DFT results

## Co3BiO8 [R-3m], at 20 GPa
DFT-HSE06 results
net magnetic moment μ: 0.17 μ_B/atom

## alpha-O [C2/m], -1% uniaxial strain along [010]
DFT (LDA) results
remark: doubtful: a reported test of magnetic order or of stability may not show what is said of it
net magnetic moment μ: 1.00 μ_B/atom

## trigonal KLiMnCl6 [P312]
r²SCAN+rVV10 results
net magnetic moment μ: 0.33 μ_B/atom

## rhombohedral CsRb3Gd4Te8 [R-3m]
DFT-r2SCAN results
net magnetic moment μ: 1.75 μ_B/atom

## Pd3Fe7 [C2/m]
DFT-PBEsol results
net magnetic moment μ: 1.97 μ_B/atom

## perovskite strontium ferrate(IV), magnetic moments in a 120° spiral
DFT (LDA) results
net magnetic moment μ: 0.00 μ_B/atom
expt.: SrFeO3 (Pm-3m): saturation moment per atom = 0.7 μB (in a saturating field, 4 K, pulsed-field magnetization along [111])

## trigonal HgMnSeTe [P3m1], lattice fixed to that of HgZnSeTe
DFT (LDA) results
net magnetic moment μ: 1.22 μ_B/atom

## VOCl (vanadium(III) oxide chloride), free-standing 2D crystal, biaxial in-plane strain ε = +1.2%
DFT-PBEsol results
net magnetic moment μ: 0.67 μ_B/atom

## orthorhombic UBi2 (uranium dibismuthide) [Pnma]
PBEsol+SOC results
net magnetic moment μ: 0.61 μ_B/atom

## Fe2Se3 [R-3]
DFT (LDA) results
net magnetic moment μ: 0.21 μ_B/atom

## tetragonal Co4Cu3 [I4/mmm], -3% uniaxial deformation along [100], cell otherwise fixed
DFT-HSE06 results
remark: doubtful: the cells may be in different spin or electronic states, so their differences needn't come from the stated change
net magnetic moment μ: 1.06 μ_B/atom

## orthorhombic Sc2Mn4SiGeC2 [Amm2]
DFT (LDA) results
net magnetic moment μ: 0.54 μ_B/atom

## tetragonal Co3Au3Sn2 [P-4m2]
HISS results
net magnetic moment μ: 0.63 μ_B/atom

## Cd2MnPN4 [Amm2], on the lattice of Zn2MnPN4
WC results
net magnetic moment μ: 0.00 μ_B/atom

## monoclinic MnAu3Cu [C2/c]
DFT-PBEsol results
net magnetic moment μ: 0.81 μ_B/atom

## trigonal Ti2V2SSe7 [P3m1], lattice fixed to that of Ti2Mo2SSe7
vdW-DF2 results
net magnetic moment μ: 0.15 μ_B/atom

## Co2PtPd [P4/mmm], +1% uniaxial strain along [001]
DFT (LDA) results
net magnetic moment μ: 1.08 μ_B/atom

## tetragonal FePt6Ni [P4/mmm]
DFT (LDA) results
net magnetic moment μ: 0.56 μ_B/atom

## tetragonal MnPt6Zn [P4/mmm]
SCAN results
net magnetic moment μ: 0.55 μ_B/atom

## GdSn [Pm-3m], on the lattice of LaSn
DFT-PBEsol results
net magnetic moment μ: 3.56 μ_B/atom

## cubic MnCo2Ge [Fm-3m], -1% (111) biaxial strain
HISS results
net magnetic moment μ: 1.98 μ_B/atom
expt.: unstrained MnCo2Ge (L21, Fm-3m): saturation moment per atom = 1.28 μB (spontaneous magnetisation at 4.2 or 5 K)

## orthorhombic CsNpCuS3 [Cmcm], under uniaxial strain of +3% in the [010] direction
DFT-r2SCAN results
net magnetic moment μ: 0.50 μ_B/atom

## orthorhombic Fe3CoNi8 [Cmmm], +1% (001) biaxial strain
r²SCAN+rVV10 results
net magnetic moment μ: 1.38 μ_B/atom

## tetragonal InCuFe2S4 [I-42m]
DFT-r2SCAN results
net magnetic moment μ: 0.00 μ_B/atom